Compound & Space group & Case & observed & Method & Volume [Å3/atom] \\
\hline
MgBiSb & I4/mmm & ISPIN = 1 & - & r2SCAN+rVV10 & 30 \\
LaYSiO4CN2 & P21/c & - & - & DFT (r2SCAN) & 13 \\
IrTe2 & P-3m1 & - & IrTe2 (C2): volume 23.77 Å³/atom (100 K, diffraction) & r2SCAN+rVV10 & 24 \\
ordered Ra$_{2}$Ge$_{0.5}$Si$_{0.5}$Se$_{4}$ & Pmc2$_{1}$ & - & - & r2SCAN+rVV10 & 31 \\
Ge$_{5}$Te$_{6}$ & R-3m & - & - & r2SCAN+rVV10 & 27 \\
Y$_{2}$CuGe$_{3}$ & Fmmm & - & - & DFT-PBEsol & 19 \\
RbSbSe$_{2}$ & P-1 & - & - & DFT (r2SCAN) & 34 \\
Li$_{16}$MgFe$_{8}$B$_{7}$O$_{32}$ & P1 & - & - & hybrid DFT (HSE06) & 10 \\